Formula & Symmetry & Case & Theory & Remark & top zone-centre optical mode [1/cm] & observed \\
\hline
TaAs & I41md & -0.8% biaxial strain in the (001) plane & PET-OMat-S (machine-learned potential) & without LO-TO splitting & 259 & unstrained TaAs (non-centrosymmetric body-centred tetragonal, I41md): highest zone-centre phonon = 260.9 cm⁻¹ (single crystal, 300 K, polarized Raman scattering) \\
V-Ir compound V3Ir & Pm-3n, #223 & on the lattice of Ti3Ir & PET-MAD-S 1.6 (machine-learned potential) & without LO-TO splitting & 228 & - \\
Ni2Zn2SbAs & P4mm & -1% uniaxial strain along [001] & PET-OMat-S (machine-learned potential) & without LO-TO splitting & 226 & - \\
Ti-Ga compound TiGa & P4/nmm, #129 & on the lattice of TiAl & LDA & without LO-TO splitting & 237 & - \\
B11 AgZr & P4/nmm, #129 & -1.5% biaxial strain in the (100) plane & PET-OMAD-S (machine-learned potential) & without LO-TO splitting & 214 & - \\
Zn2HgSeTe2 & P3m1, #156 & +4.5% biaxial strain in the (10-10) plane, other dimensions held & PET-OMAD-S (machine-learned potential) & without LO-TO splitting & 182 & - \\
niobium tungsten molybdenum sulfide (Nb2WMoS8) & Pmm2, #25 & - & PBE+D3(BJ) & without LO-TO splitting & 421 & - \\
indium aluminum gallium phosphide (In3AlGa2P6) & P31m, #157 & - & PBEsol & without LO-TO splitting & 409 & - \\
hcp lanthanum & - & +1.6% biaxial strain in the (0001) plane, other dimensions held & PET-OMat-S (machine-learned potential) & without LO-TO splitting & 38 & - \\
InAlSb2 & P3m1 & +1.5% uniaxial strain along [11-20], other dimensions held & PET-MAD-S 1.6 (machine-learned potential) & without LO-TO splitting & 306 & - \\
MgO & P4/nmm & - & PBE+D3(BJ) & without LO-TO splitting & 653 & MgO (rocksalt, Fm-3m): highest zone-centre phonon = 396.5 cm⁻¹ (single crystal, 295 K, infrared reflectance) \\
trigonal Te & P3121 & - & PET-OMat-S (machine-learned potential) & without LO-TO splitting & 134 & highest zone-centre phonon = 141 cm⁻¹ (Raman at room temperature) \\
lead titanate & P4mm, #99 & - & LDA & without LO-TO splitting & 614 & highest zone-centre phonon = 794 cm⁻¹ (tetragonal, single crystal, A1(LO3) mode, Raman) \\
ZnHgSeTe & R3m, #160 & -2% biaxial strain in the (10-10) plane & PBEsol & without LO-TO splitting & 184 & - \\
Sc6C5N & C2/m & - & PET-OMat-S (machine-learned potential) & without LO-TO splitting & 543 & - \\
magnesium zinc oxide (Mg3ZnO4) & Pm-3m, #221 & +3.6% shear strain between [001] and [110] & PBE & without LO-TO splitting & 507 & - \\
tin lead oxide (SnPbO2) & P4mm, #99 & - & LDA & without LO-TO splitting & 449 & - \\
SnSi3 & P-4m2 & +2% biaxial strain in the (110) plane & PBEsol & without LO-TO splitting & 440 & - \\
BiScSeTe2 & R3m & - & PET-MAD-S 1.6+D3(BJ) (machine-learned potential) & without LO-TO splitting & 241 & - \\
MgZnO2 & R3m & -2.25% biaxial strain in the (10-10) plane, other dimensions held & PBEsol & without LO-TO splitting & 578 & - \\
Al2AsSb & R3m, #160 & - & PBE & without LO-TO splitting & 346 & - \\
cubic SrTiO3 & Pm-3m & +2.25% shear strain between [110] and [001] & rigid-ion Morse (force field) & without LO-TO splitting & 703 & unstrained SrTiO3 (cubic perovskite, Pm-3m): highest zone-centre phonon = 544 cm⁻¹ (single crystal, 300 K, infrared ellipsometry) \\
CuPt-ordered GaInSb2 & - & at 2 GPa & PBEsol & without LO-TO splitting & 217 & - \\
Ru2SnSi & P-6m2 & - & PET-OMat-S (machine-learned potential) & without LO-TO splitting & 365 & - \\
cubic potassium tantalate & - & - & PET-OMat-S (machine-learned potential) & without LO-TO splitting & 508 & highest zone-centre phonon = 838 cm⁻¹ (cubic perovskite, 232 K, infrared reflectance) \\
Hg2STe & P-4m2, #115 & - & PBEsol & without LO-TO splitting & 214 & - \\
2H-molybdenum ditelluride & - & at 1 GPa & r²SCAN+rVV10 & without LO-TO splitting & 295 & MoTe2 (P63/mmc) at ambient pressure: highest zone-centre phonon = 290 cm⁻¹ (micro-Raman) \\
tin germanide (SnGe) & P6_3mc, #186 & - & MACE-MPA-0 (machine-learned potential) & without LO-TO splitting & 190 & - \\
filled skutterudite Ru4LaP12 & - & - & LDA & without LO-TO splitting & 437 & - \\
hcp magnesium & P6_3/mmc, #194 & -1% biaxial strain in the (0001) plane & PET-OMAD-S (machine-learned potential) & without LO-TO splitting & 251 & unstrained Mg (hcp, P63/mmc): highest zone-centre phonon = 7.23 THz (290 K, Γ3+ mode, from force-constant fit to measured phonon data) \\
SiGe & P-3m1, #164 & -4.5% uniaxial strain along [0001] & PET-OMat-S (machine-learned potential) & without LO-TO splitting & 496 & Si0.5Ge0.5 (diamond-type random alloy, Fd-3m): highest zone-centre phonon = 490 cm⁻¹ (film, 300 K, Raman scattering) \\
Sb2SeTe2 & - & two-dimensional (2D) nanosheet, +0.5% biaxial strain in its plane & PET-OMat-S (machine-learned potential) & without LO-TO splitting & 172 & - \\